PBEsol run on rhombohedral Cu3AlTi (R-3m), R-3m configuration, 57% heteroatomic pairs finished: E_form = -0.2 eV/atom
N12 run on orthorhombic TiCu2BaS4 (I222) finished: volume per atom = 22 Å^3/atom
PBEsol run on tetragonal Sc2BeSiN4 (I-42m) finished: volume per atom = 11 Å^3/atom
r²SCAN run on orthorhombic Sc4PSeS2 (Cmmm) finished: calculated E_gap = 0.0 eV
HSE06 run on K2PdF3I (Amm2) finished: calculated smallest direct gap = 1.748 eV
r²SCAN run on orthorhombic IrFeMg (Imma), FM configuration finished: density of states within about 0.4 eV of the Fermi energy = 0.774 states/eV per atom, spin polarisation near the Fermi level = -21.30 %, largest local spin magnetic moment μ_spin = 2.686 μB
HSE06 run on VCo4Al3 (P4/mmm) finished: volume per atom = 12 Å^3/atom
HSE06 run on Rb4HClBr2 (P2/m) (remark: doubtful) finished: harmonic mean of the directional hole effective masses = 4.441 m_0
PBEsol run on orthorhombic CaSrSe4 (Cmmm) finished: density of states within about 0.4 eV of the Fermi energy = 0.346 states/eV per atom, relative energy vs. C2/m ordering = -3.887 meV atom⁻¹
PBEsol run on TiRuFe2 (P4/mmm), on the lattice of VRuFe2 finished: net spin moment = 0.6 μ_B/atom
PBEsol run on K2AgCl (Cmcm), +6.75% shear strain between [001] and [100] finished: E(ε) − E(0) = 5.346 meV atom⁻¹, shearing stress = 0.771 GPa
r²SCAN run on trigonal SnAuAg2 (P3m1) finished: ρ = 11.28 g cm⁻³, average distance from each atom to its closest neighbor = 2.905 Å, cell length a = 3.074 Å, c-axis lattice parameter = 9.558 Å, average nearest-neighbor distance at the 12-coordinate Au site = 3.014 Å
r²SCAN run on kyanite (Al2SiO5) (P-1), ε_biax = +1% in the (001) plane (remark: doubtful: a label or description may not fit the structure that was computed) finished: calculated smallest direct gap = 6.594 eV [measured: unstrained Al2SiO5 (kyanite, P-1): band gap 9.4 eV (300 K, normal-incidence specular reflectance)]
r²SCAN run on In2Si2S5O (Cm) finished: me* = 0.52 m_0
HSE06 run on Cd2NF (Fd-3m) (remark: doubtful: it includes the strain energy of another functional's geometry) finished: E_form = -0.4 eV/atom
r²SCAN run on CaAg6Sb2 (P4/mmm) finished: calculated E_gap = 0.0 eV
r2SCAN+rVV10 run on Co6NiTa2V2 (P3m1) finished: volume per atom = 12 Å^3/atom
PBEsol run on orthorhombic ZrSrO3 (Pnma) (remark: doubtful) finished: harmonic mean of the directional hole effective masses = 3.662 m_0
M06-SX run on triclinic C7H5NTe5 (P-1) (remark: doubtful: the cells may differ in a second way, such as a distortion that only some of them made, so their differences needn't come from the stated change) finished: calculated E_gap = 0.6 eV
rVV10 run on monoclinic C20H8N2S4 (P21), at 1.5 GPa (remark: without LO-TO splitting) finished: highest-frequency Γ mode without LO–TO splitting = 3190 cm⁻¹
PBEsol run on γ-WO3, sheared by +1.5% between the [010] and [001] axes (remark: doubtful: the cells may differ in a second way, such as a distortion that only some of them made, so their differences needn't come from the stated change) finished: shearing stress = 0.997 GPa
PBEsol run on tetragonal AlAuTa2 (I4/mmm) finished: lowest optical phonon frequency at Γ (imaginary shown as negative) = 98.91 cm⁻¹
r²SCAN run on KLaBr4 (P4/mmm) finished: G_Hill = 11.38 GPa, aggregate Young's modulus Y (VRH) = 29.73 GPa, c11 = 50.17 GPa, c12 = 30.77 GPa, c13 = 10.99 GPa
PBE+U run on orthorhombic WVKO6 (Ima2) finished: cell length a = 7.067 Å, b-axis length = 10.34 Å, c-axis lattice parameter = 7.349 Å
LDA run on cubic ZnCa3O (Pm-3m) finished: bulk modulus K = 53 GPa
rVV10 run on monoclinic C6H4N2Se (P21/c), at 3 GPa finished: lowest optical phonon frequency at Γ (imaginary shown as negative) = 39.68 cm⁻¹
PBEsol+DMFT run on cubic Fe3Ge (Fm-3m), +1.5% uniaxial strain parallel to [111] finished: largest persistent d-electron local moment in the paramagnet = 2.356 μB, max. instantaneous d moment = 2.611 μB
PBEsol run on α-AgSbS2 (C2/c), initial symmetry C2/c finished: E_form = -0.2 eV/atom [measured: AgSbS2 (phase not stated): formation enthalpy -103 kJ/mol (298 K, EMF)]
evGW@r2SCAN run on Ag3PS4 (I-42m), -3% biaxial strain in the (001) plane, other dimensions held finished: calculated E_gap = 2.5 eV [measured: unstrained Ag3PS4 (Pmn21): optical gap 2.43 eV (at room temperature, by diffuse reflectance)]
LDA run on tetragonal Al2B3N5 (I-4m2) (remark: doubtful: it includes the strain energy of another functional's geometry) finished: E_form = -1.4 eV/atom
r²SCAN run on cubic Au2Ge (Fm-3m), in the unit cell of Au2Si finished: density of states within about 0.2 eV of the Fermi energy = 0.346 states/eV per atom, mean Fermi speed = 11.86 10⁵ m/s, G_Hill = 19.65 GPa, aggregate Young's modulus Y (VRH) = 56.69 GPa, c11 = 187.5 GPa, c12 = 152.6 GPa
r²SCAN run on tetragonal PbSiGe6 (I-4), ε_biax = -1.5% in the (110) plane finished: cell length a = 5.774 Å, c-axis lattice parameter = 11.41 Å, ρ = 5.859 g cm⁻³, average distance from each atom to its closest neighbor = 2.451 Å, minimum distance from Ge to its nearest neighbors = 2.406 Å, d_max from Ge to its first coordination shell = 2.662 Å